Computed values

[GGA-PBEsol] Ga₃AlAs₂Sb₂ (space group R3m), +1% uniaxial strain along [1-100]: lowest ω_opt(Γ) (< 0 if imaginary) = 38.18 cm-1
[rev-vdW-DF2] CeSnO₄ (space group P4/mmm), -3% biaxial strain in the (001) plane (remark: without LO-TO splitting): highest phonon wavenumber at q = 0 (without LO–TO splitting) = 579 cm-1
[GGA-PBEsol] Ba2TlInSb2 (space group Cm): bulk modulus B0 = 32 GPa
[LDA] wurtzite-derived Mg₂PN₃: formation energy per atom = -1.22 eV/atom
[GGA-PBEsol] Cu₂CdVS₂Se₂ (space group Fmm2): mean atomic volume = 20.5 Å^3/atom
[r²SCAN] RhAl₅ (space group P4/mmm): mass density = 4.326 g/cc, average nearest-neighbour interatomic distance = 2.704 Å, lattice parameter along the a axis = 2.848 Å, unit-cell edge length c = 11.25 Å, avg. NN distance at the Rh site (12 neighbors) = 2.664 Å
[LDA] AsSeCl (space group P3m1) (remark: doubtful): low-frequency dielectric constant = 34.9
[r²SCAN] MgTiRhTl (space group F4̄3m): lowest ω_opt(Γ) (< 0 if imaginary) = 142.4 cm-1, directionally averaged lattice thermal conductivity κL at 300 K = 1.782 W/(m K), lattice thermal conductivity (κxx + κyy + κzz)/3 at 300 K with one isotope per element = 1.786 W/(m K)
[GGA-PBEsol] Sr₂RuBO₆ (space group Fm3̄m) (remark: not the ground state): DOS within ~0.2 eV of EF = 0.492 states/eV per atom, spin polarization around the Fermi energy = -7.66 %, maximum atom-resolved spin moment = 0.619 μ_B
[r2SCAN+SOC] YZrIn (space group I4mm): DOS within ~0.2 eV of EF = 0.714 states/eV per atom, average vF = 3.782 10⁵ m/s
[GGA-PBEsol] Cd₃ZnSeTe₃ (space group R3m): second-order elastic constant C13 = 30.65 GPa, second-order elastic constant C33 = 78.62 GPa, second-order elastic constant C44 = 13.55 GPa, polycrystalline Poisson's ratio ν (Hill average) = 0.342, isotropic aggregate VP = 3.390 km s⁻¹, transverse wave speed cT in a polycrystalline solid = 1.662 km s⁻¹
[LDA] TiTaNb2Ge2 (space group P4mm): DOS within ~0.2 eV of EF = 0.504 states/eV per atom
[MACE-MPA-0 (machine-learned potential)] PbCd₃TeSSe₂ (space group Cm): mean atomic volume = 32.3 Å^3/atom
[r²SCAN] Hg₂Ge₂P₃As (space group C2): bulk modulus B0 = 70 GPa
[WC] Ca₂AuN (space group R3̄m): theoretical VBM–CBM gap = 0.65 eV
[HSE] MgCd₃Te₃S (space group Cm): mass density = 5.026 g/cc, average nearest-neighbour interatomic distance = 2.635 Å, lattice parameter along the a axis = 9.002 Å, cell parameter along the b axis = 8.995 Å, unit-cell edge length c = 7.768 Å, lattice angle β of the conventional cell = 125.3 °
[GGA-PBEsol] TaTiMo₁₀ (space group C2/m): isotropic aggregate VP = 6.195 km s⁻¹, transverse wave speed cT in a polycrystalline solid = 3.231 km s⁻¹, Debye temperature ΘD from the average sound velocity = 432.0 K
[LDA] CaYZn₄ (space group F4̄3m): theoretical VBM–CBM gap = 0.00 eV
[mBEEF] Sc₂HfZn (space group P4/mmm): formation energy per atom = -0.17 eV/atom
[r²SCAN] Sn7S5Se2 (space group R-3m): mean atomic volume = 25.3 Å^3/atom
[GGA-PBEsol] Ta₂MoWC₂ (space group P3m1) (remark: without LO-TO splitting): highest phonon wavenumber at q = 0 (without LO–TO splitting) = 681 cm-1
[GGA-PBEsol] Cu2CdGeTe2Se2 (space group C2): mean atomic volume = 25.2 Å^3/atom
[r²SCAN] Ba₃PbTa₂O₉ (space group P3̄m1) (remark: without LO-TO splitting): highest phonon wavenumber at q = 0 (without LO–TO splitting) = 820 cm-1
[Stillinger-Weber (force field)] ordered ZnS₀.₇₅Te₀.₂₅ (space group R3m), -4.5% uniaxial strain along [0001]: mean atomic volume = 21.7 Å^3/atom
[PET-OMAD-S (machine-learned potential)] 3R beta-CuCNS (space group R3m) (remark: without LO-TO splitting): highest phonon wavenumber at q = 0 (without LO–TO splitting) = 2179 cm-1 [experimental value: highest zone-centre phonon = 2173 cm⁻¹ (3-layer polytype, powder, Raman)]
[r²SCAN] dihafnium sulfide (space group P3̄m1): DOS within ~0.4 eV of EF = 0.283 states/eV per atom, max. Γ phonon freq. (computed cell) = 344.2 cm-1
[GGA-PBEsol] Zr₃TaV₄Ge₄ (space group I4mm) (remark: without LO-TO splitting): highest phonon wavenumber at q = 0 (without LO–TO splitting) = 319 cm-1
[BLYP] LuPt₂Si₂ (space group I4/mmm) (remark: doubtful: it includes the strain energy of another functional's geometry): formation energy per atom = -0.75 eV/atom
[GAM] ScCd₃AlO₆ (space group R3m), on the lattice of ScZn3AlO6: average high-frequency dielectric constant = 4.249, n_avg (long-wavelength limit, mean over directions) = 2.061
[r²SCAN] K₃F₂Br (space group Immm), +4.5% uniaxial strain along [100], other dimensions held: lowest ω_opt(Γ) (< 0 if imaginary) = 46.59 cm-1, average high-frequency dielectric constant = 2.113, n_avg (long-wavelength limit, mean over directions) = 1.454
[HISS+SOC] Nb₃CuAu₂Zn₆ (space group Cmmm), -3.6% uniaxial strain along [010], other dimensions held (remark: doubtful): energy relative to the unstrained structure = 12.79 meV/atom
[GW (G0W0@HSE06)] Cu₂PbGeCl₆ (space group R3̄): theoretical VBM–CBM gap = 3.37 eV